## ordered SrS$_{0.25}$Se$_{0.75}$ [P4/mmm]
HSE03 results
remark: without LO-TO splitting
highest phonon wavenumber at q = 0 (without LO–TO splitting): 223 cm-1

## beryllium telluride [P4$_{2}$/mnm], uniaxial strain ε = +1% along [110]
r²SCAN results
remark: without LO-TO splitting
highest phonon wavenumber at q = 0 (without LO–TO splitting): 502 cm-1
measured: BeTe (F-43m): highest zone-centre phonon = 461 cm⁻¹ (film, Raman scattering)

## Mg$_{2}$Hg$_{3}$Zn$_{3}$S$_{8}$ [P3m1]
r²SCAN results
remark: without LO-TO splitting
highest phonon wavenumber at q = 0 (without LO–TO splitting): 398 cm-1

## La$_{5}$NaS$_{8}$ [I$\bar{4}$]
GGA-PBEsol results
remark: without LO-TO splitting
highest phonon wavenumber at q = 0 (without LO–TO splitting): 282 cm-1